Cs$_4$FeGe$_2$O$_7$ in P$\bar{1}$ was studied in PBE+U, where its atomic volume equals 23.5 Å³ per atom. Within MACE-MPA-0+D3(BJ) (machine-learned potential), ZrS$_3$ in P2$_1$/m is found to have an atomic volume of 20.7 Å³ per atom. TiGeC$_2$ in P6$_3$mc (+1.6% equibiaxial strain in (0001)) was studied in PET-OMat-S+D3(BJ) (machine-learned potential), where its atomic volume equals 12.9 Å³ per atom. AlB$_2$Sb$_3$ in Cmcm was studied in rev-vdW-DF2, where its atomic volume equals 25.0 Å³ per atom. luberoite (Pt$_5$Se$_4$) (-1.5% equibiaxial strain in (001)) was studied in r2SCAN, where its atomic volume equals 18.5 Å³ per atom. Measurements on unstrained Pt5Se4 (P21/c) find a volume of 18.35 Å³/atom (diffraction). Within SevenNet-l3i5 (machine-learned potential), Bi$_2$RuAlO$_6$ in R$\bar{3}$ is found to have an atomic volume of 11.9 Å³ per atom. LiNbO2S in Cc was studied in PBE, where its atomic volume equals 14.6 Å³ per atom. Within CHGNet 0.3.0 (machine-learned potential), NiZn$_5$O$_6$ in P3m1 (-2% equibiaxial strain in (0001)) is found to have an atomic volume of 12.2 Å³ per atom. VWO$_5$ in Cc was studied in PBE, where its atomic volume equals 11.4 Å³ per atom. SnSi$_2$ in Fm$\bar{3}$m (at 3 GPa) was studied in GFN1-xTB (tight binding), where its atomic volume equals 21.1 Å³ per atom. Within LDA, HfSnS2Se2 in P3m1 is found to have an atomic volume of 22.9 Å³ per atom. MgCuZn in Imma (+1.6% equibiaxial strain in (001)) was studied in PBEsol, where its atomic volume equals 15.0 Å³ per atom. Zr$_4$Al$_3$C$_6$ in P6$_3$/mmc was studied in PBEsol, where its atomic volume equals 12.1 Å³ per atom. Within LDA, ZrFe$_6$Ga$_6$ in Immm is found to have an atomic volume of 12.8 Å³ per atom. Within PW91, NbRu$_2$Mn in Fm$\bar{3}$m is found to have an atomic volume of 14.8 Å³ per atom. Within r2SCAN+D3(BJ), Cu in Fm$\bar{3}$m (at 4 GPa) is found to have an atomic volume of 11.1 Å³ per atom. Measurements on Cu (Fm-3m) at ambient pressure find a volume of 11.81 Å³/atom (diffraction).